Simulation summary

| compound | space group | system | functional | remark | result | measured |
|---|---|---|---|---|---|---|
| ordered Sn0.5Ge0.5 | F-43m | - | r²SCAN | - | mean atomic volume 28.8 Å³/atom | - |
| Ca2NiC2 | P-3m1 | - | r²SCAN | - | bulk modulus 79 GPa | - |
| BeHgZn3Te5 | Imm2 | - | r²SCAN | - | effective mass of electrons 0.12 m0 | - |
| GdBi2O4Cl | P4/mmm | Sn_Bi, 12.5% Sn doping, -3% biaxial strain in the (001) plane | r²SCAN | doubtful | calculated largest energy gap near the Fermi level 0.943 eV | undoped GdBi2O4Cl (P4/mmm): band gap 2.34 eV (powder, diffuse reflectance) |